DFT results

| Crystal | Space group | System | Method | Remark | Result | experiment |
|---|---|---|---|---|---|---|
| Sc₃Cu | No. 62 | (010) surface, 13.0 Å film | r²SCAN | - | calculated band gap 0.00 eV | - |
| Ti8PdSi2Sb4 | C2 | neutral Pd-on-Sb antisite, 30-atom cell, from the pure elements | SevenNet-l3i5 (machine-learned potential) | - | defect formation energy 0.92 eV | - |
| Sr₂PtZn₇ | No. 21 | substitutional gold on the zinc site (site 4 of 5), 1 in 21 | vdW-DF2 | doubtful: it includes the strain energy of another functional's geometry | substitution energy -0.71 eV | - |
| Sr2Pd3ZnSi4 | C222 | Cu substituting for Pd (4-fold site), 1 in 9 | HISS | - | density of states within about 0.4 eV of the Fermi level 0.305 states/eV per atom | - |
| Ge₂SeTe | No. 26 | 2D form, 1 layer | HSE06 | - | electron affinity 3.24 eV | - |
| Zr₂Ti₃RuN₆ | No. 12 | (010) surface, 13.8 Å film | r²SCAN | - | density of states within about 0.2 eV of the Fermi level 0.605 states/eV per atom | - |
| Sn3Si3N8 | P-6 | Sb substituting for Si, 1 in 6 | mBJ | - | calculated widest gap near the Fermi level 1.518 eV; calculated gap between filled and empty levels 0.000 eV | - |
| Mg₂CuTeO₆ | No. 1 | neutral magnesium monovacancy (6-fold site), 30-atom cell, from the pure elements | GGA-PBEsol | doubtful | defect formation energy 7.53 eV | - |
| Mn2FeCo2Ni7 | P4mm | - | GGA-PBEsol | - | density of states within about 0.4 eV of the Fermi level 1.139 states/eV per atom; spin polarisation near the Fermi level 5.19 %; largest spin moment on one atom 3.056 μB | - |
| Sb₂Se₃ | No. 11 | (010) surface, 8.0 Å film | LDA | - | ionization potential 5.32 eV | Sb2Se3 (orthorhombic, Pbnm setting, Pnma): ionisation energy = 5.13 eV ((100) face, XPS valence band edge and secondary electron cut-off) |
| Ca₂Pb | No. 62 | (100) surface, 7.4 Å film | r²SCAN | - | ionization potential 2.92 eV | - |
| TlCoCl₃ | No. 194 | neutral interstitial oxygen, 30-atom cell | HISS | - | net spin moment of the cell 18 μB; largest spin moment on one atom 2.725 μB | - |
| SrScIn | - | thin (100)-oriented layer, about 7 Å thick (on the ordered crystal's own axes), with Al for the outermost In | optB88-vdW | doubtful | work function 2.63 eV | - |
| SrTe₂ | No. 140 | (100) surface, 6.9 Å film | WC | - | ionization potential 5.16 eV | - |
| Au₂Ag₃ | No. 12 | - | HSE06 | doubtful: it includes the strain energy of another functional's geometry | energy of formation -0.05 eV per atom | - |
| Ta₂NbAl₂ | No. 127 | (100) surface, 13.9 Å film | r²SCAN | - | density of states within about 0.2 eV of the Fermi level 0.579 states/eV per atom | - |
| W₂MoSiC₄ | No. 156 | - | GGA-PBEsol | - | lowest optical phonon at the zone centre (negative if imaginary) 36.64 cm⁻¹ | - |
| Al₃B₂P₃As₂ | No. 160 | neutral aluminum monovacancy (next to 4 P), 70-atom cell | r²SCAN+D3(BJ) | doubtful | net spin moment of the cell 0.500 μB; largest spin moment on one atom 0.080 μB | - |
| Cr4GeSe8 | F-43m | neutral Se interstitial, 26-atom cell | HSE06 | - | density of states within about 0.4 eV of the Fermi level 0.109 states/eV per atom; spin polarisation near the Fermi level 23.75 %; net spin moment of the cell 22.22 μB; largest spin moment on one atom 3.121 μB | - |
| NbCo₂Al₃ | No. 123 | - | HISS | - | density of states within about 0.4 eV of the Fermi level 0.275 states/eV per atom | - |
| Sc₂Ni₆Si | - | thin (100)-oriented layer, about 8 Å thick (on the ordered crystal's own axes), with Pt for the outermost Ni | HSE06 | - | density of states within about 0.2 eV of the Fermi level 0.395 states/eV per atom | - |
| Cu2ZnSnS4 | I-42m | As substituting for Cu, 1 in 10 | r²SCAN+D3(BJ)+SOC | doubtful: it includes the strain energy of another functional's geometry | substitution energy 3.20 eV | - |
| TaCrGaC | P-6m2 | Zr substituting for Ta, 1 in 8 | PBEsol+DMFT | - | largest lasting moment of a d shell in the paramagnet 0.735 μB; largest instantaneous moment of a d shell 2.111 μB | - |
| Hf₅NbN₆ | No. 155 | substitutional tin on the hafnium site (site 2 of 2), 20% Sn | WC | - | density of states within about 0.4 eV of the Fermi level 0.279 states/eV per atom | - |
| In₈As₇Sb | No. 121 | substitutional cadmium on the indium site (next to 3 As and 1 Sb), 1 in 16 | HSE06 | - | calculated gap between filled and empty levels 0.000 eV | - |
| Al5P3As2 | Cm | (010) surface, 5.9 Å film | mBEEF | - | ionization potential 5.92 eV | - |
| Zr₂TiNbN₄ | No. 99 | neutral titanium monovacancy, 32-atom cell | r²SCAN | - | mean outward shift of the defect site's first shell of neighbours 0.078 Å; largest shift of a host atom 0.139 Å | - |
| Ta₃Pt₄ | No. 139 | (110) surface, 9.5 Å film | r²SCAN | - | surface energy 2.01 J/m² | - |
| PdSnS | No. 29 | neutral sulfur-on-palladium antisite defect, 24-atom cell, from the pure elements | MS0 | doubtful: it includes the strain energy of another functional's geometry | defect formation energy 1.35 eV | - |
| Ga2AlAsTeS2 | Cm | - | r²SCAN | - | mean distance from Te to its 2 nearest neighbours 2.533 Å; mean distance from S to its 2 nearest neighbours 2.345 Å | - |
| V₃Mo₂Cr₄ | No. 164 | (10-10) surface, 10.8 Å film | GGA-PBEsol | - | work function 4.08 eV | - |
| Mn₃N₂ | No. 167 | - | GGA-PBEsol | - | density of states within about 0.2 eV of the Fermi level 0.987 states/eV per atom; spin polarisation near the Fermi level -17.44 %; largest spin moment on one atom 1.105 μB | Mn3N2 (I4/mmm): ordered moment = 3.4 μB (for Mn, 11 K, neutron powder diffraction) |